Computed values

| Crystal | Space group | System | measured | Method | Remark | Volume [Å³/atom] |
|---|---|---|---|---|---|---|
| IrAl2 | Pmmm, #47 | - | - | HSE06 | - | 14.1 |
| InBPSb | R3m, #160 | uniaxially strained by -1.5% along [0001] | - | PBEsol | - | 21.3 |
| In2Ir3CoZr2 | C222, #21 | - | - | r2SCAN+rVV10 | - | 16.5 |
| Mg3Mn3Se4Te2 | P3m1 | +2% biaxial strain in the (0001) plane | - | HSE06 | not the ground state | 29.2 |
| SnLiCsBr4Cl2 | C2, #5 | -3% (001) biaxial strain | - | HSE06 | - | 35.3 |
| Al6LuY | P-6m2, #187 | - | - | r2SCAN+SOC | - | 19.0 |
| YLaO3 | P3m1, #156 | - | - | r2SCAN | - | 15.0 |
| Ag2Li6B | Fm-3m, #225 | - | - | r2SCAN | - | 15.7 |
| Al2Ga3N2P3 | R3m, #160 | - | - | PBEsol | - | 16.5 |
| SnCoLa2 | R3m, #160 | - | - | PET-OMat-S (machine-learned potential) | - | 26.2 |
| RbTaSCl4 | C2 | -1% biaxial strain in the (010) plane | - | r2SCAN | - | 28.8 |
| AlCd2NaS4 | I-42m, #121 | - | - | MACE-MPA-0 (machine-learned potential) | - | 24.7 |
| Sr2ZnSe2F2 | P-4m2 | - | - | PBEsol | - | 20.2 |
| Cu2Ta | Fmmm, #69 | - | - | vdW-DF-cx | - | 13.6 |
| GaAlTa8Ge2 | P422, #89 | +2.4% (001) biaxial strain | - | HSE06 | - | 17.3 |
| GaRh7 | Fm-3m, #225 | uniaxially strained by +1.6% along [001] | - | GFN1-xTB (tight binding) | - | 13.7 |
| AlGa3In2NP5 | Cm, #8 | - | - | PBEsol | - | 20.1 |
| TaW3 | P4/nmm | - | - | HSE06 | - | 16.3 |
| Ti2VC2Si | P3m1 | - | - | HSE06 | - | 11.2 |
| kesterite-type ZnAg2GeSe4 | - | - | - | LDA | - | 23.6 |
| Li2YLuS4 | I-4m2 | - | - | PBEsol | - | 19.3 |
| Ni2Co2Mn | C2/m, #12 | - | - | HISS | doubtful | 12.6 |
| SnZrO4 | Cmmm, #65 | at a pressure of 8 GPa | - | r2SCAN | - | 12.1 |
| dhcp Au | - | - | Au (Fm-3m): volume 16.96 Å³/atom (diffraction) | LDA+SOC | - | 16.5 |
| Fe7Pt | Im-3m | - | - | HSEsol | - | 12.3 |
| ZrTiGeSi3 | C2 | - | - | PET-MAD-S 1.6 (machine-learned potential) | - | 15.8 |
| Pb2KCsO3 | C2, #5 | - | - | HSE06 | - | 25.3 |
| Pb2ScNaO6 | R3, #146 | -0.5% (10-10) biaxial strain | - | MACE-MPA-0 (machine-learned potential) | - | 13.8 |
| PoAlGaS4 | I-4 | - | - | PET-MAD-S 1.6 (machine-learned potential) | - | 24.5 |
| GaAlY6CN | F-43m, #216 | - | - | MACE-MPA-0 (machine-learned potential) | - | 22.3 |
| In4Ga2As3Sb3 | P3m1 | -0.5% uniaxial strain along [1-100] | - | PBEsol | - | 29.4 |
| LaIrPt | Imma | - | - | LDA | - | 18.6 |